Al2Se5 (space group I4/m) / GGA-PBEsol / bulk modulus 27 GPa
SrCa₂Zn₃ (space group P4/mmm) / PET-OMAD-S (machine-learned potential) / bulk modulus 34 GPa
CSi4 (space group C2/m) / PET-OMAD-S (machine-learned potential) / bulk modulus 117 GPa
Ag4Pt2InAl (space group P-6m2) / GGA-PBEsol / bulk modulus 129 GPa
VCr₃W₂ (space group Amm2) / SevenNet-0 (machine-learned potential) / bulk modulus 237 GPa
Na₂GaAlO₄ (space group I4̄) / DFT-LDA / bulk modulus 82 GPa
Ca₃AgMg₂ (space group P4/mmm) / GGA-PBEsol / bulk modulus 30 GPa
Ta₂WC₂Si (space group I4mm) / MACE-MPA-0 (machine-learned potential) / bulk modulus 255 GPa
MgZrPdAg (space group F-43m) / EAM (force field) / bulk modulus 121 GPa
WC-type molybdenum phosphide / r²SCAN / bulk modulus 229 GPa [measured: bulk modulus = 213 GPa (WC-type hexagonal, powder, 300 K, high-pressure synchrotron XRD)]
VAuAl (space group P6₃/mmc) / GGA-PBEsol (remark: not the ground state) / bulk modulus 145 GPa
InGa2AlSb4 (space group Pmm2) / GGA-PBEsol / bulk modulus 50 GPa